With optB88-vdW, we obtain for a 2D form of HfZrSe4 [C2/m, monoclinic] (1 layer) an energy of cleavage of 0.4 J/m^2.
When the (0001) surface of Ru (P63/mmc) is measured, the work function is 5.4 eV (hcp, single crystal, (0001) face). With AM05, we obtain for a (0001) slab of elemental ruthenium (4.2 Å film) an E_vac − EF of 5.0 eV.
Calculations on a (100) slab of zinc tin nitride [Pca2_1, orthorhombic] (14.8 Å film) with HSE06 yield an E_vac − E_CBM of 4.8 eV.
With PBE, we obtain for a (100) slab of InGaAl2N4 [I-4, tetragonal] (6.8 Å film) an E_vac − E_CBM of 4.5 eV.
Measurements on GeS (orthorhombic (GeS-type, Pnma)) find an ionisation energy of 5.7 eV (photoemission). With optB86b-vdW, we obtain for a 2D form of α-germanium(II) sulfide (3 layers) an ionization energy of 5.1 eV.
Calculations on the neutral point defect V_Ti in HfZrTi2Si8 [C222, orthorhombic] (36-atom cell, from the pure elements) with AM05 (remark: doubtful: it includes the strain energy of another functional's geometry) yield a formation enthalpy of 4.6 eV.
Calculations on Ba3CaF4Cl4 [I4mm, tetragonal] with WC yield a V/N of 22 Å^3/atom.
With LDA, we obtain for a 2D form of BiNbS2Se2 [Pm, monoclinic] (1 layer) an ionization energy of 5.8 eV.
With SCAN, we obtain for the neutral point defect V_Sb in cuprostibite (dicopper antimonide) (24-atom cell, Sb-rich) (remark: doubtful: it includes the strain energy of another functional's geometry) a formation enthalpy of 1.9 eV.
With PBE, we obtain for the neutral point defect V_Cu (next to 4 Al and 4 Cu) in β1-Cu3Al [Fm-3m, cubic] (32-atom cell) a mean outward NN displacement Δr around the defect of -0.106 angstrom and a largest host-atom relaxation distance of 0.141 angstrom.
With PET-OMat-S (machine-learned potential), we obtain for P substituting for C (5-fold site) in rhombohedral Al4C3 [R-3m] (1 in 12) a ΔE_sub of 1.1 eV.
Calculations on a neutral Ge vacancy in W3Ge2Si4 [Fmm2] (27-atom cell) with PBE yield a density of states within about 0.4 eV of the Fermi energy of 0.344 states/eV per atom.
Calculations on iron palladium [R-3m, rhombohedral] with PBE yield a V/N of 14 Å^3/atom.
Calculations on MnNiZn2 [P4/mmm, tetragonal] with PBE yield a density of states within about 0.2 eV of the Fermi energy of 0.598 states/eV per atom, a Fermi velocity averaged over the Fermi surface of 4.163 10⁵ m/s, a spin polarisation near the Fermi level of -38.25 % and a maximum site-projected spin moment of 2.643 Bohr magnetons.
Calculations on the neutral point defect Ti_Zr in ZrTi2N3 [I4/mmm, tetragonal] (30-atom cell, from the pure elements) with MACE-MPA-0 (machine-learned potential) yield a formation enthalpy of -0.1 eV.
With GFN1-xTB (tight binding), we obtain for Ge3C [P-6m2, hexagonal] a density of states within about 0.4 eV of the Fermi energy of 0.315 states/eV per atom.